compound, space group, system, theory, volume per atom [Å³/atom], observed
WLa4Se2S, Fmmm, -, SevenNet-l3i5 (machine-learned potential), 28.1, -
PdFeTi2Sb2, I-42d, at 5 gigapascals, PBEsol, 17.3, -
GaSb, Pa-3, -, PET-OMAD-S (machine-learned potential), 26.0, -
Pb2O3, R-3, -, rev-vdW-DF2, 16.8, Pb2O3 (P21/c): volume 15.28 Å³/atom (diffraction)
chalcopyrite AgAlS2, I-42d, -, HSE06, 21.4, volume 20.80 Å³/atom (diffraction)
Cu2AlRh, Pmm2, -, PBEsol, 12.7, -
AlB2-type ZrB2, P6/mmm, +1% strain applied along the [0001] axis, r²SCAN, 10.3, unstrained ZrB2 (P6/mmm): volume 10.18 Å³/atom (diffraction)
Ta2W3Al2, R-3m, -, HSEsol+SOC, 15.9, -
Ga2ZnCuY4, R-3m, -, PBEsol, 21.6, -
ZrCu3S4, P-43m, -, OFR2, 20.7, -
RhCu5, P2/m, -, r²SCAN, 11.9, -
Pb3BeTe3S, R3m, -, r²SCAN, 34.3, -
ordered Sr0.25Ca0.75HfSb2, R-3m, at 6 gigapascals, PET-MAD-S 1.6 (machine-learned potential), 25.9, -
CuYBaTe3, Cmcm, -, PBEsol, 29.9, volume 30.44 Å³/atom (diffraction)
Na2PtS2, Immm, +1.6% uniaxial strain along [010], optPBE-vdW, 20.5, -
BaLuTe2Cl, P4/mmm, -, HSE06, 35.3, -
Be2AsN3, Cmc21, -, HSE06, 8.5, -
AlIn2Se4, P-421m, -, PET-OMat-S (machine-learned potential), 30.1, -
V2Ta2C3, R3m, -, PBEsol, 10.9, -
SrBa2O3, Immm, Immm ordering, rigid-ion Morse (force field), 19.5, -
Bi3SbSe3, P21/m, -, PBEsol, 31.3, -
ordered In0.8Al0.2P0.8As0.2, R3m, -, MACE-MPA-0 (machine-learned potential), 25.9, -
La2UO6, P-3m1, -, MS0, 14.4, -
Ni7W, P-6m2, -, MACE-MPA-0 (machine-learned potential), 11.5, -